## ordered Sr5N2Se0.5S1.5 (P1, No. 1)
r2SCAN meta-GGA results
hole mass (harmonic mean over directions): 2.137 m_e
shear modulus (Hill average): 25.33 GPa
Young's modulus (Hill average): 65.18 GPa
Poisson's ratio (Hill average): 0.287
longitudinal speed of sound in a polycrystal: 4.598 km/s

## Ta5S8 (C2/m, No. 12), +1.6% biaxial strain in the (100) plane
rev-vdW-DF2 results
volume: 18.3 Å³ per atom

## GaZnCo2Pt2Hf2 (P-4m2, No. 115), at 4.5 GPa
DFT (PBEsol) results
lattice constant a: 4.381 Å
lattice constant c: 6.053 Å
density: 14.29 g/cm³
mean distance to the nearest neighbour: 2.660 Å
shortest distance from Hf to its first shell of neighbours: 2.659 Å
longest distance from Hf to its first shell of neighbours: 2.666 Å

## Ni3PdFeCo3 (P4mm, No. 99)
HSE06 hybrid DFT results
remark: doubtful: it includes the strain energy of another functional's geometry
energy of formation: -0.10 eV per atom

## Ti3VRu2Si4 (Amm2), -1.5% uniaxial strain along [010]
MACE-MPA-0 (machine-learned potential) results
remark: doubtful: it relaxed to a cell whose proportions differ from the given one's by over 8%
energy relative to the unstrained cell: 2.471 meV/atom
uniaxial stress, positive in tension: -3.720 GPa

## Sn2Ru5Si (I4/mmm, No. 139)
DFT (PBEsol) results
remark: doubtful
bulk modulus: 220 GPa

## Cr2VMo2N5 (R3m, No. 160)
MACE-MPA-0 (machine-learned potential) results
remark: doubtful: it relaxed to a cell whose proportions differ from the given one's by over 8%
lowest optical phonon at the zone centre (negative if imaginary): -81.66 cm⁻¹

## Cu4Ga3Sn3 (P3m1)
DFT (PBEsol) results
volume: 17.7 Å³ per atom

## GaLa (Pm-3m, No. 221)
r2SCAN meta-GGA results
energy of formation: -0.63 eV per atom

## BiSb (R3m, No. 160)
PET-MAD-S 1.6 (machine-learned potential) results
shear modulus (Hill average): 20.13 GPa
Young's modulus (Hill average): 49.72 GPa
elastic constant C11: 79.00 GPa
elastic constant C12: 17.97 GPa
elastic constant C13: 19.58 GPa
elastic constant C33: 32.81 GPa

## PtFeRuV (Pmmm, No. 47)
r2SCAN meta-GGA results
remark: doubtful
lattice constant a: 3.598 Å
lattice constant b: 3.826 Å
lattice constant c: 3.979 Å
density: 12.22 g/cm³
mean distance to the nearest neighbour: 2.626 Å

## PtCo2MoSi5 (Cm, No. 8)
MACE-MPA-0 (machine-learned potential) results
remark: without LO-TO splitting
top optical phonon: 363 cm⁻¹

## Al3Cd4AgBa2 (P-4m2, No. 115)
BEEF-vdW results
volume: 27.2 Å³ per atom

## ordered RbPbAs0.5P0.5 (R3m, No. 160)
r2SCAN meta-GGA results
volume: 34.6 Å³ per atom

## Ga4B3N6Sb (R3m, No. 160)
DFT (PBEsol) results
calculated band gap: 0.00 eV

## Mo2PbSrO8 (I-4, No. 82), on the lattice of CaPbMo2O8
DFT (PBEsol) results
mean electron mass: 1.68 electron masses

## CuZn2P2O8 (P-1), -3.6% biaxial strain in the (100) plane, other dimensions held
MACE-MPA-0 (machine-learned potential) results
energy relative to the unstrained cell: 17.40 meV/atom
mean in-plane stress, positive in tension: -7.324 GPa

## MoCdF6 (R-3, No. 148), -0.8% biaxial strain in the (0001) plane
HSE06 hybrid DFT results
remark: doubtful: it relaxed to a cell whose proportions differ from the given one's by over 8%
largest spin moment on one atom: 1.288 μB
energy relative to the unstrained cell: 0.102 meV/atom
mean in-plane stress, positive in tension: -0.110 GPa

## rock-salt SnTe (Fm-3m), -2.4% uniaxial strain along [001], other dimensions held
PET-MAD-S 1.6 (machine-learned potential) results
energy relative to the unstrained cell: 6.395 meV/atom
uniaxial stress, positive in tension: -2.744 GPa

## ε-TiO, -1.5% biaxial strain in the (0001) plane
r2SCAN meta-GGA results
lattice constant a: 4.903 Å
lattice constant c: 2.897 Å
density: 5.275 g/cm³
mean distance to the nearest neighbour: 1.992 Å
shortest distance from Ti to its first shell of neighbours: 1.944 Å
longest distance from Ti to its first shell of neighbours: 2.088 Å
experiment: TiO (NaCl type, Fm-3m): density 4.93 g/cm³ (vacancies on both sublattices); unstrained TiO (P-62m): a = 4.994, c = 2.877 Å (single crystal, X-ray diffraction)

## AlCuRu (Imma, No. 74), +1% uniaxial strain along [001], other dimensions held
DFT (PBEsol) results
density of states within about 0.2 eV of the Fermi level: 0.838 states/eV per atom
spin polarisation near the Fermi level: -17.28 %
largest spin moment on one atom: 0.468 μB
energy relative to the unstrained cell: 1.091 meV/atom
uniaxial stress, positive in tension: 3.168 GPa

## CrLaO4 (C2/c, No. 15)
DFT (PBEsol) results
remark: doubtful: it relaxed to a cell whose proportions differ from the given one's by over 8%
net moment: 0.17 μB per atom

## NiCo2Fe5 (P4/mmm, No. 123)
r2SCAN meta-GGA results
density of states within about 0.4 eV of the Fermi level: 0.587 states/eV per atom
spin polarisation near the Fermi level: -55.84 %
largest spin moment on one atom: 2.934 μB

## Al3Ga2NP4 (R3m, No. 160), on the lattice of Ga2Al3NAs4
MN15-L results
calculated band gap: 0.71 eV

## monoclinic MoZnO4
DFT (PBEsol) results
median energy of the optical transitions: 4.954 eV

## ordered SnS1.5Se0.5 (P1, No. 1)
HSE06+D3 results
volume: 24.6 Å³ per atom

## Al4CuScGe2 (R-3m, No. 166), +2.4% shear strain between [0001] and [11-20]
HSE06 hybrid DFT results
calculated band gap: 0.00 eV

## Ni13Pd3 (P-6m2, No. 187)
PET-OMat-S (machine-learned potential) results
volume: 11.7 Å³ per atom

## Mg2HgZnS4 (P3m1)
r2SCAN meta-GGA results
energy of formation: -1.10 eV per atom

## NiCoSrP2 (C2, No. 5)
r2SCAN meta-GGA results
density: 5.330 g/cm³
mean distance to the nearest neighbour: 2.400 Å
lattice constant a: 5.420 Å
lattice constant b: 16.14 Å
lattice constant c: 6.318 Å
β of the conventional cell: 115.4 °

## ordered CuGa0.5Al0.5Se2 (Aem2, No. 39), +3.6% biaxial strain in the (001) plane, other dimensions held
r2SCAN meta-GGA results
energy relative to the unstrained cell: 23.19 meV/atom
mean in-plane stress, positive in tension: 4.381 GPa

## LaKI4 (P4/mmm, No. 123)
DFT (PBEsol) results
bulk modulus: 20 GPa